## tetragonal InGa2Al5N8 in P-42m, -1.5% biaxial strain in the (001) plane
LDA results
mean electron mass: 0.25 m_e

## Sr2CaZr2O7 in I4mm, on the lattice of Sr2CaTi2O7
r2SCAN results
mean electron mass: 0.49 m_e

## rhombohedral NaBiF4 in R-3m
rev-vdW-DF2 results
remark: doubtful
mean electron mass: 1.38 m_e

## monoclinic In2GaAlN4 in Pm
PBEsol results
mean electron mass: 0.10 m_e

## tetragonal Sr2TiPbO6 in P4/mmm
r2SCAN results
mean electron mass: 0.22 m_e

## monoclinic Cd4Zn2Se3Te3 in Cm
PBE results
mean electron mass: 0.06 m_e

## monoclinic In3GaN4 in C2/m, -1.6% biaxial strain in the (001) plane
PBE results
remark: doubtful
mean electron mass: 0.10 m_e

## orthorhombic Sn3GeO8 in Immm, +1% biaxial strain in the (100) plane
PBEsol results
mean electron mass: 0.18 m_e

## Ba3SrTa2O9 in P-3m1, +1% biaxial strain in the (11-20) plane
AM05 results
mean electron mass: 0.71 m_e

## trigonal Ge2Sc2Te5 in P-3m1, +2% uniaxial strain along [1-100]
optB86b-vdW results
remark: doubtful
mean electron mass: 0.48 m_e

## orthorhombic Al4HfTiO10 in Amm2
PBEsol results
remark: doubtful
mean electron mass: 3.94 m_e

## tetragonal GaBP2 in P-4m2
PBEsol results
remark: doubtful: the gap is so narrow that the bands may be inverted
mean electron mass: 0.25 m_e

## monoclinic Sb3V3N8 in Pm
PBE results
mean electron mass: 1.28 m_e

## cubic Cs2LiIrC6N6 in Fm-3m, +3.6% biaxial strain in the (001) plane
PBEsol results
mean electron mass: 0.59 m_e

## PbFCl-type SrFI
WC results
mean electron mass: 0.37 m_e

## wurtzite MgTe, -1% biaxial strain in the (0001) plane
PBE results
mean electron mass: 0.17 m_e

## rutile TiO2 in P42/mnm
GFN1-xTB (tight binding) results
mean electron mass: 1.15 m_e
experiment: TiO2 (anatase, I41/amd): electron mass 1 m_e (approximate)

## cubic NaTaO3 in Pm-3m, at 4 GPa
LDA+SOC results
mean electron mass: 0.38 m_e

## TlInClBr in P4mm, +2% uniaxial strain along [001]
LDA results
mean electron mass: 0.15 m_e

## rocksalt GaN, +0.8% uniaxial strain along [111]
PBE results
mean electron mass: 0.22 m_e
experiment: unstrained GaN (P63mc): electron mass 0.22 m_e (300 K, experimental literature value)

## hexagonal BN in P-6m2, +3% biaxial strain in the (0001) plane
r2SCAN results
mean electron mass: 0.80 m_e

## trigonal Hf4S7Se in P3m1, -2.25% biaxial strain in the (0001) plane, other dimensions held
LDA results
mean electron mass: 0.38 m_e

## monoclinic Y3AlN4 in Pm
r2SCAN results
mean electron mass: 0.36 m_e

## orthorhombic Mo2STe3 in Imm2, -1% biaxial strain in the (010) plane
optB88-vdW results
mean electron mass: 0.68 m_e

## tetragonal SnAl2HfO6 in P4/mmm
r²SCAN+rVV10 results
mean electron mass: 0.53 m_e

## tetragonal Pb2TiSnO6 in P4mm, -3.6% uniaxial strain along [001]
LDA results
mean electron mass: 0.47 m_e

## monoclinic SnPtS4 in P2/m, on the lattice of TiPtS4
r²SCAN+D3(BJ) results
mean electron mass: 0.62 m_e

## Cs2AgBiCl6 double perovskite, -3.6% biaxial strain in the (111) plane, other dimensions held
r2SCAN results
mean electron mass: 0.38 m_e

## GaAlN2 in P3m1, +1.6% biaxial strain in the (0001) plane
GLLB-SC results
mean electron mass: 0.25 m_e

## monoclinic CdMnSe2 in Pm
PBE+U results
mean electron mass: 0.13 m_e

## CsCl-type CsH in Pm-3m, +1.5% shear strain between [110] and [001]
PBE results
remark: doubtful
mean electron mass: 0.38 m_e

## monoclinic NaBiO2 in C2/c, -1.5% uniaxial strain along [001]
PBE results
mean electron mass: 0.42 m_e